## Ca2CoI6 (space group P-31m), at 1 GPa
HSE results
magnetic moment: 0.33 μB/atom

## manganese tin germanide (MnSnGe) (space group #107), spins up-up-down-down
GGA-PBEsol results
magnetic moment: 0.00 μB/atom

## calcium lanthanum manganese arsenide (CaLaMn₄As₄) (space group #123)
DFT-LDA results
magnetic moment: 1.05 μB/atom

## magnesium cobalt gold boride (MgCoAu₂B) (space group #123)
BEEF-vdW results
magnetic moment: 0.22 μB/atom

## Zr2FeIn3 (space group P63/mmc)
SOGGA11 results
remark: not the ground state
magnetic moment: 0.41 μB/atom

## titanium(III) oxide (Ti₂O₃) (space group #206)
r²SCAN results
magnetic moment: 0.40 μB/atom

## Co2Au10InSn3 (space group Cm), spins ferromagnetic
TM results
magnetic moment: 0.18 μB/atom

## GdMnSi (space group P4/nmm)
r²SCAN results
magnetic moment: 3.22 μB/atom
measured: saturation moment per atom 1.667 μB (magnetisation)